Computed values

Task: estimate the DFT-HSE06 result for trimanganese silicide [Pm-3n] (remark: doubtful).
Answer: volume 15.4 A^3/atom
Experiment gives Mn3Si (Fm-3m) a volume of 11.71 Å³/atom (diffraction).

Q: What does r2SCAN+D3(BJ)-ATM give for C10F8 [P21/c]?
A: The calculated bandgap is 3.25 eV.

Task: estimate the rVV10 result for C4H12Br4CuN2 [C2/c] (pressure: 3 GPa).
Answer: largest local spin magnetic moment μ_spin 0.425 μ_B

Task: estimate the r2SCAN+D3(BJ) result for C8H9IN2O3 [P-1] (remark: doubtful).
Answer: hole effective mass (harmonic mean over directions) 3.962 mₑ

Task: estimate the MEAM (force field) result for WNi3 [P63/mmc] ((11-20) biaxial strain, ε = +1.2%).
Answer: energy relative to the unstrained structure 4.469 meV per atom and average of the two in-plane principal stresses (tension taken as positive) 5.236 GPa

Q: What does rev-vdW-DF2 give for AlBiSiS [P3m1]?
A: The volume is 26.6 A^3/atom.

Q: What does DFT-r2SCAN give for AgHg5Cu [I4mm]?
A: The calculated bandgap is 0.00 eV.

Q: What does DFT-r2SCAN give for RuGa [Immm]?
A: The ρ is 9.958 g/cm^3, the mean nearest-neighbor separation is 2.515 angstrom, the unit-cell edge length a is 2.861 angstrom, the unit cell dimension b is 5.068 angstrom, the lattice parameter c is 7.856 angstrom and the mean radius of the first coordination shell around the gallium site is 2.510 angstrom.

Q: What does mBEEF give for NaCl-type tin(II) sulfide?
A: The volume is 24.6 A^3/atom.
Measurements on SnS (Fm-3m) find a volume of 24.39 Å³/atom (diffraction).

Q: What does PET-OMat-S (machine-learned potential) give for SrAu3Ga2 [P6/mmm]?
A: The formation energy per atom is -0.49 eV atom⁻¹.

Q: What does HSE12s give for CaCoGe [P4/nmm] (at 3 GPa)?
A: The volume is 18.1 A^3/atom.

Task: estimate the DFT-r2SCAN result for Fe3Sn2Ge [P6/mmm] (↑↑↓ spin order).
Answer: DOS spin polarization near EF 4.30 % and largest local spin magnetic moment μ_spin 2.456 μ_B

Q: What does HSE06+D3 give for C9H5N [P-1]?
A: The calculated minimum direct band gap is 4.007 eV.

Task: estimate the SevenNet-l3i5 (machine-learned potential) result for PdCN2 [P63/mmc].
Answer: θD^el 361.0 K

Task: estimate the CHGNet 0.3.0 (machine-learned potential) result for Hg3MgS4 [Amm2] (+1.2% shear deformation between [001] and [010]).
Answer: energy relative to the unstrained structure 0.140 meV per atom and shear stress 0.135 GPa

Task: estimate the vdW-DF-cx result for YRh3B [Pm-3m] (using the ScRh3B cell parameters).
Answer: DOS within ~0.2 eV of EF 0.648 states/eV per atom

Task: estimate the DFT-PBEsol result for HfZrTi4Mo2C6 [Pm].
Answer: formation energy per atom -0.60 eV atom⁻¹

Task: estimate the vdW-DF result for CoAuSn2 [P-3m1] (remark: without LO-TO splitting).
Answer: highest-frequency Γ mode without LO–TO splitting 179 cm^-1

Q: What does DFT-r2SCAN give for Ag2MnCl4 [I-4]?
A: The electron band mass is 0.39 mₑ.

Q: What does DFT-r2SCAN give for Pb2BiNbO6 [C2/m]?
A: The shear sound speed (polycrystalline) is 2.074 km s⁻¹ and the θD^el is 281.5 K.

Q: What does SevenNet-l3i5 (machine-learned potential) give for Fe4Pd3Ni [I4/mmm] (+1.6% biaxial strain in the (001) plane)?
A: The energy relative to the unstrained structure is 3.607 meV per atom and the average of the two in-plane principal stresses (tension taken as positive) is 2.423 GPa.

Task: estimate the DFT-r2SCAN result for Ga7AlTe3Se5 [P3m1] ((0001) biaxial strain, ε = +0.75%).
Answer: calculated minimum direct band gap 0.869 eV

Q: What does OFR2 give for Ti8Fe6IrRh [I4/mmm]?
A: The DOS within ~0.4 eV of EF is 0.611 states/eV per atom, the DOS spin polarization near EF is 42.19 % and the largest local spin magnetic moment μ_spin is 0.884 μ_B.

Task: estimate the DFT-HSE06 result for Pb3MgS4 [P4/mmm] ((001) biaxial strain, ε = +1%).
Answer: volume 25.2 A^3/atom